First-principles data

Task: estimate the PBEsol result for B2 Te5 (I4/m, no. 87) (remark: without LO-TO splitting).
Answer: top optical phonon 633 cm-1

Q: What does PBEsol+U give for O3 Ti1 Zn1 (Pm-3m, no. 221) (at 8 GPa) (remark: without LO-TO splitting)?
A: The top optical phonon is 768 cm-1.

Q: What does r2SCAN give for β-CuCl (remark: without LO-TO splitting)?
A: The top optical phonon is 265 cm-1.
Experiment gives CuCl (F-43m) a highest zone-centre phonon of 173 cm⁻¹ (single crystal, 80 K, Raman).

Q: What does r2SCAN give for epsilon-TiH2 (+0.8% biaxial strain in the (001) plane) (remark: without LO-TO splitting)?
A: The top optical phonon is 1407 cm-1.

Q: What does SevenNet-l3i5 (machine-learned potential) give for RbLaRu2O6 (P4/mmm) (remark: without LO-TO splitting)?
A: The top optical phonon is 531 cm-1.

Q: What does PET-OMat-S (machine-learned potential) give for CuPt-ordered In0.5Ga0.5Sb (R3m, no. 160) (+2% uniaxial strain along [11-20], other dimensions held) (remark: without LO-TO splitting)?
A: The top optical phonon is 188 cm-1.

Task: estimate the PET-MAD-S 1.6+D3(BJ) (machine-learned potential) result for O3-NaScO2 (+1.2% uniaxial strain along [0001]) (remark: without LO-TO splitting).
Answer: top optical phonon 536 cm-1

Task: estimate the PET-OMat-S (machine-learned potential) result for B1 Sn1 Ti2 (P6_3/mmc, no. 194) (remark: without LO-TO splitting).
Answer: top optical phonon 591 cm-1

Task: estimate the PBEsol result for fluorite-type LuH2 (remark: without LO-TO splitting).
Answer: top optical phonon 1206 cm-1
Experimentally, it has a highest zone-centre phonon of 1200 cm⁻¹ (powder, Raman spectroscopy).

Q: What does PBEsol give for Mg1 O8 Ta2 Zr1 (P2, no. 3) (remark: without LO-TO splitting)?
A: The top optical phonon is 834 cm-1.

Task: estimate the PET-OMAD-S+D3(BJ) (machine-learned potential) result for Mo1 Se1 Te1 (P-3m1, no. 164) (-1.2% biaxial strain in the (0001) plane) (remark: without LO-TO splitting).
Answer: top optical phonon 330 cm-1

Task: estimate the MACE-MPA-0 (machine-learned potential) result for Co1 Hf1 Si4 (Amm2, no. 38) (remark: without LO-TO splitting).
Answer: top optical phonon 355 cm-1

Q: What does PBEsol give for Co1 Ga1 Na2 O4 (C2/m, no. 12) (remark: without LO-TO splitting)?
A: The top optical phonon is 566 cm-1.

Task: estimate the PET-OMat-S+D3(BJ) (machine-learned potential) result for HfO2 (P42/nmc) (at 12 GPa) (remark: without LO-TO splitting).
Answer: top optical phonon 709 cm-1
In experiments on HfO2 (P21/c) at ambient pressure, the highest zone-centre phonon is 773 cm⁻¹ (Raman scattering).

Task: estimate the CHGNet 0.3.0 (machine-learned potential) result for K2 La2 O10 Sn3 (I4/mmm, no. 139) (remark: without LO-TO splitting).
Answer: top optical phonon 676 cm-1

Q: What does LDA give for C3 Ge1 Si4 (P-43m, no. 215) (remark: without LO-TO splitting)?
A: The top optical phonon is 662 cm-1.

Task: estimate the SevenNet-l3i5+D3(BJ) (machine-learned potential) result for InGaS3 (R3c) (+1.5% biaxial strain in the (0001) plane) (remark: without LO-TO splitting).
Answer: top optical phonon 332 cm-1

Q: What does PBEsol give for K1 O2 Sc1 (I4_1/amd, no. 141) (remark: without LO-TO splitting)?
A: The top optical phonon is 530 cm-1.

Task: estimate the LDA result for Ba2BiTaO6 (I4/m) (+1.2% uniaxial strain along [001]) (remark: without LO-TO splitting).
Answer: top optical phonon 774 cm-1

Task: estimate the PBE result for ordered Ga0.5Sc0.5N (P3m1, no. 156) (remark: without LO-TO splitting).
Answer: top optical phonon 601 cm-1

Q: What does PET-OMat-S (machine-learned potential) give for cubic HfH2 (remark: without LO-TO splitting)?
A: The top optical phonon is 1213 cm-1.

Task: estimate the MACE-MPA-0+D3(BJ) (machine-learned potential) result for As1 Bi1 O6 Sr2 (I4/m, no. 87) (remark: without LO-TO splitting).
Answer: top optical phonon 701 cm-1

Q: What does PET-OMat-S (machine-learned potential) give for ordered SnS0.5Se0.5 (Pmm2, no. 25) (-0.5% uniaxial strain along [010]) (remark: without LO-TO splitting)?
A: The top optical phonon is 135 cm-1.

Q: What does SevenNet-l3i5 (machine-learned potential) give for O6 Pb2 Sc1 Ta1 (Amm2, no. 38) (+3.6% biaxial strain in the (010) plane, other dimensions held) (remark: without LO-TO splitting)?
A: The top optical phonon is 655 cm-1.
In experiments on unstrained O6 Pb2 Sc1 Ta1 (Fm-3m), the highest zone-centre phonon is 830 cm⁻¹ (Raman scattering).

Task: estimate the r2SCAN result for ordered Si0.5Ge0.25Sn0.25 (P3m1, no. 156) (remark: without LO-TO splitting).
Answer: top optical phonon 388 cm-1

Q: What does MACE-MPA-0 (machine-learned potential) give for Sr2TiRuO6 (I4/m) (remark: without LO-TO splitting)?
A: The top optical phonon is 697 cm-1.

Task: estimate the CHGNet 0.3.0 (machine-learned potential) result for Ca1 Fe2 O6 Zr1 (R3, no. 146) (remark: doubtful: it relaxed to a cell whose proportions differ from the given one's by over 8%; without LO-TO splitting).
Answer: top optical phonon 642 cm-1

Task: estimate the PBEsol result for purple gold (AuAl2) (+1.5% uniaxial strain along [001], other dimensions held) (remark: without LO-TO splitting).
Answer: top optical phonon 261 cm-1

Task: estimate the PW91 result for delafossite CuInO2 (+2.25% biaxial strain in the (0001) plane) (remark: without LO-TO splitting).
Answer: top optical phonon 621 cm-1
Measurements on unstrained CuInO2 (3-layer polytype, R-3m) find a highest zone-centre phonon of 678 cm⁻¹ (powder, Raman).

Task: estimate the PBE+D3(BJ) result for Cl1 P1 Zr1 (P3m1, no. 156) (-0.8% biaxial strain in the (0001) plane) (remark: without LO-TO splitting).
Answer: top optical phonon 362 cm-1

Q: What does MACE-MPA-0 (machine-learned potential) give for K1 Nb1 O2 S1 (P4mm, no. 99) (remark: without LO-TO splitting)?
A: The top optical phonon is 474 cm-1.

Q: What does PBEsol give for Cd3 Y1 (Fm-3m, no. 225) (at 2 GPa) (remark: without LO-TO splitting)?
A: The top optical phonon is 170 cm-1.